Simulation summary

Q: What does SevenNet-l3i5 (machine-learned potential) give for ZnCdSeTe (space group No. 156)?
A: The formation energy is -0.50 eV per atom.

Task: estimate the HSEsol result for La2MnSiO6 (space group P-1) (remark: not the ground state).
Answer: net magnetic moment μ 0.50 Bohr magnetons per atom

Q: What does GGA-PBEsol give for MnCdSe$_2$ (space group No. 6)?
A: The average electron effective mass is 0.15 m_0.

Q: What does GGA-PBE give for ordered Sn$_{0.5}$Ge$_{0.5}$Se (space group No. 166) ([11$\bar{2}$0]–[1$\bar{1}$00] shear strain: +5.4%)?
A: The calculated electronic band gap is 0.00 eV.

Task: estimate the GGA-PBE result for monoclinic BiBa$_2$SbO$_6$.
Answer: volume per atom 16.1 Å^3/atom
As measured, it has a volume of 15.54 Å³/atom (diffraction).

Q: What does GGA-PBEsol give for silver chromium disulfide (AgCrS$_2$) (space group No. 160) ([1$\bar{1}$00] axis strained uniaxially by +0.75%)?
A: The largest on-site spin moment is 2.835 μ_B, the strain energy is 0.251 meV/atom and the applied uniaxial stress (σ > 0 for tension) is 0.683 GPa.
As measured, AgCrS2 (R3m) has an ordered moment of 2.66 μB (for Cr, at 1.5 K, by neutron diffraction, on a powder).

Q: What does GGA-PBE give for Cu2InAlO4 (space group P-31m)?
A: The formation energy is -1.52 eV per atom.

Task: estimate the PET-OMAD-S+D3(BJ) (machine-learned potential) result for TiO2 (space group P3121) (+2% biaxial strain in the (0001) plane).
Answer: strain energy 0.494 meV/atom and mean biaxial stress (tension positive) 0.240 GPa

Q: What does r²SCAN give for Al$_2$NiB$_6$ (space group No. 166)?
A: The calculated electronic band gap is 0.00 eV.

Task: estimate the r²SCAN result for In3GaP2As2 (space group P-4m2).
Answer: volume per atom 25.6 Å^3/atom

Task: estimate the rev-vdW-DF2 result for Sn$_3$Se$_4$Te$_2$ (space group No. 164) (remark: doubtful).
Answer: N(E) within ~0.2 eV of E$_F$ 0.328 states/eV per atom

Task: estimate the GGA-PBE result for NiPtFe (space group No. 156).
Answer: net magnetic moment μ 1.26 Bohr magnetons per atom

Q: What does PBE+D3 give for HgZnSeTe (space group No. 25) (biaxially strained by -1% in the (100) plane)?
A: The strain energy is 1.597 meV/atom and the mean biaxial stress (tension positive) is -0.759 GPa.

Q: What does GGA-PBEsol give for Na2MoO4 (space group Fd-3m) (+1% biaxial strain in the (001) plane)?
A: The strain energy is 0.852 meV/atom and the mean biaxial stress (tension positive) is 1.061 GPa.

Task: estimate the GGA-PBE result for rutile niobium dioxide (space group No. 136).
Answer: volumetric mass density 5.779 g cm⁻³, avg. NN distance r$_{NN}$ 2.029 Å, a 4.959 Å, cell length c 2.919 Å and mean distance between the niobium site and the 6 closest atoms 2.061 Å
Measurements on it find a density of 5.9 g/cm³ (rutile type) and a = 4.846, c = 3.031 Å (rutile, high-temperature form).

Q: What does rigid-ion Morse (force field) give for Zr$_2$SrBaO$_6$ (space group No. 160) (biaxially strained by +1.5% in the (0001) plane) (remark: doubtful)?
A: The strain energy is 5.944 meV/atom and the mean biaxial stress (tension positive) is 4.280 GPa.

Task: estimate the r2SCAN+rVV10 result for GaBNP (space group No. 156) (P = 1.5 GPa).
Answer: N(E) within ~0.2 eV of E$_F$ 0.136 states/eV per atom

Q: What does GGA-PBE give for a 2D form of HfSTe (isotropic in-plane strain of +2.4%)?
A: The E$_{vac}$ − E$_{VBM}$ is 4.88 eV.

Task: estimate the r²SCAN result for pyrite-type ruthenium disulfide (space group No. 205) (biaxially strained by +0.75% in the (001) plane).
Answer: volume per atom 15.1 Å^3/atom
In experiments on unstrained RuS2 (Pa-3), the volume is 14.72 Å³/atom (diffraction).

Q: What does GGA-PBE give for La3Ag3Si2Ge (space group P-6) (+1% biaxial strain in the (0001) plane) (remark: doubtful)?
A: The N(E) within ~0.2 eV of E$_F$ is 0.157 states/eV per atom.

Task: estimate the rVV10 result for Ga$_6$P$_4$SbAs (space group No. 8).
Answer: hole conductivity effective mass (directional harmonic mean) 0.136 m_0

Task: estimate the GGA-PBEsol result for alpha-cesium chloride (biaxially strained by +1.5% in the (001) plane).
Answer: average electronic part of the relative permittivity 2.929, direction-averaged n(0) 1.711 and extraordinary minus ordinary refractive index -0.004
In experiments on unstrained CsCl (CsCl type, Pm-3m), the electronic permittivity is 2.6 (infrared reflectivity oscillator fit). In experiments on unstrained CsCl (cubic, Pm-3m), the refractive index is 1.64 (single crystal, at 589 nm, 298 K).

Task: estimate the GGA-PBE result for MgGePBi (space group No. 160) (P = 8 GPa).
Answer: relative volume variation -13.54 %

Task: estimate the GGA-PBEsol result for VZr$_3$Hf$_2$N$_6$ (space group No. 5).
Answer: formation energy -1.75 eV per atom